Simulation summary

According to r²SCAN, a neutral niobium-site vacancy in ScNbInC (P6_3mc) (32 atoms per supercell) has a density of states within about 0.4 eV of the Fermi level of 0.510 states/eV per atom. At the PET-OMat-S (machine-learned potential) level, Ni3Al4 (R-3m) shows a shear modulus (Hill average) of 47.04 GPa, a Young's modulus (Hill average) of 125.1 GPa, an elastic constant C11 of 167.3 GPa, an elastic constant C12 of 106.0 GPa, an elastic constant C13 of 68.74 GPa and an elastic constant C33 of 299.0 GPa. According to r²SCAN, ordered Mg0.25Zn0.75O (Pm-3m) has a formation energy of -1.89 eV per atom. According to rev-vdW-DF2, a two-dimensional structure of ordered Sn0.5Ge0.5Se (P2_1/m) (layer count 2) has a mean distance to the nearest neighbour of 2.633 Å, a height between the outermost atoms of 8.417 Å and a mean spacing of the layers of 5.748 Å. According to PBE, the (111) surface of cubic BaF2 (Fm-3m) (7.2 Å film) has an ionization energy of 7.20 eV. According to PBE, HfSnGe2Si2N8 (Pm) (remark: doubtful) has a formation energy of -0.51 eV per atom. According to PBE+D3(BJ), a neutral tellurium-site vacancy (site 4 of 6) in ScSb3Te6 (Cm) (30 atoms per supercell) has a mean outward shift of the defect site's first shell of neighbours of -0.211 Å and a largest shift of a host atom of 0.222 Å. At the r²SCAN level, the (001) LiCu2F5 surface (Cmcm) (film thickness 9.7 Å) shows a calculated band gap of 0.80 eV. According to PET-OMat-S (machine-learned potential), a neutral Au vacancy in AuSb2GaTe5 (P3m1) (36-atom cell, from the pure elements) (remark: doubtful: it includes the strain energy of another functional's geometry) has a formation energy of 0.27 eV. At the r2SCAN+rVV10 level, the (10-10) hcp scandium surface (film thickness 8.6 Å) shows a work function of 3.67 eV. Experimentally, Sc (P63/mmc) has a work function of 3.5 eV. At the PBE level, the (110) surface of chalcopyrite MgSiP2 (I-42d) (12.2 Å film) shows a calculated band gap of 1.18 eV. As measured, bulk MgSiP2 (I-42d) has a band gap of 2.2 eV. According to HSE06@PBE, the (111) antifluorite dipotassium hexachloroplatinate surface (Fm-3m) (film thickness 5.8 Å) has an electron affinity of 4.31 eV.